DFT results

Q: What does PBE give for rhombohedral Al4C3 (space group R-3m) (+2.4% biaxial strain in the (11-20) plane)?
A: The volume is 12.1 Å³ per atom.
In experiments on unstrained Al4C3 (R-3m), the volume is 11.42 Å³/atom (diffraction).

Task: estimate the PET-OMAD-S (machine-learned potential) result for GaY3N4 (space group P-43m).
Answer: volume 16.1 Å³ per atom

Task: estimate the MACE-MPA-0 (machine-learned potential) result for GeSiN₂O (space group P2₁) (+1% biaxial strain in the (100) plane).
Answer: volume 13.4 Å³ per atom

Task: estimate the PET-OMAD-S (machine-learned potential) result for GaInP₂ (space group C2/m).
Answer: volume 18.4 Å³ per atom

Task: estimate the PBE result for InGaO3 (space group I4/mcm).
Answer: volume 11.3 Å³ per atom
In the lab, InGaO3 (P63/mmc) shows a volume of 11.42 Å³/atom (diffraction).

Q: What does PBEsol give for Sn5Ge4Si (space group Cm) (+2% uniaxial strain along [010])?
A: The volume is 28.3 Å³ per atom.

Q: What does PBEsol give for Zr₂CSn MAX phase (space group P6₃/mmc)?
A: The volume is 17.6 Å³ per atom.

Q: What does PET-OMat-S (machine-learned potential) give for TiSiC₂ (space group Pm)?
A: The volume is 11.9 Å³ per atom.

Task: estimate the MACE-MPA-0 (machine-learned potential) result for Mg₂CdZnO₄ (space group P4/mmm).
Answer: volume 11.0 Å³ per atom

Task: estimate the SevenNet-l3i5 (machine-learned potential) result for La₂FeAlO₆ (space group R-3) (+3% biaxial strain in the (0001) plane).
Answer: volume 12.3 Å³ per atom

Q: What does optB88-vdW give for ZrSSe (space group P2₁/m)?
A: The volume is 24.7 Å³ per atom.

Task: estimate the EAM (force field) result for L10 AuCu (space group P4/mmm) (remark: doubtful: it relaxed to a cell whose proportions differ from the given one's by over 8%).
Answer: volume 14.1 Å³ per atom
When it is measured, the volume is 14.39 Å³/atom (diffraction).

Q: What does PBEsol give for Y₆ScAlN₈ (space group P2/m) (+1% uniaxial strain along [100])?
A: The volume is 13.3 Å³ per atom.

Q: What does r2SCAN give for SnGe₃ (space group R3m) (-1.5% uniaxial strain along [11-20])?
A: The volume is 25.6 Å³ per atom.

Task: estimate the PBE+D3(BJ) result for Bi3Se4 (space group R-3m) (+1.6% uniaxial strain along [1-100]).
Answer: volume 28.2 Å³ per atom
As measured, unstrained Bi3Se4 (R-3m) has a volume of 29.67 Å³/atom (diffraction).

Q: What does PET-OMat-S (machine-learned potential) give for HgCd₂S₂Se (space group P3m1)?
A: The volume is 27.6 Å³ per atom.

Task: estimate the PBEsol result for KYHf2O6 (space group I-42m) (remark: doubtful).
Answer: volume 13.0 Å³ per atom

Task: estimate the LDA result for Al₂NP (space group R3m).
Answer: volume 14.7 Å³ per atom

Q: What does PET-MAD-S 1.6 (machine-learned potential) give for MgTi₁₁Si₈ (space group P4/m) (-0.8% biaxial strain in the (001) plane)?
A: The volume is 15.2 Å³ per atom.

Task: estimate the r2SCAN result for MgPb (space group Pmma) (-1.5% biaxial strain in the (001) plane).
Answer: volume 25.1 Å³ per atom

Task: estimate the r2SCAN result for BaSrTi₂O₆ (space group Fm-3m).
Answer: volume 12.4 Å³ per atom

Task: estimate the CHGNet 0.3.0 (machine-learned potential) result for Mo₂Rh₃ (space group P-3m1).
Answer: volume 15.0 Å³ per atom

Task: estimate the LDA result for CaMgCo₂Al₈ (space group Cmmm) (+1% biaxial strain in the (001) plane).
Answer: volume 17.1 Å³ per atom

Task: estimate the LDA result for ZnTiIr2 (space group Fm-3m).
Answer: volume 13.5 Å³ per atom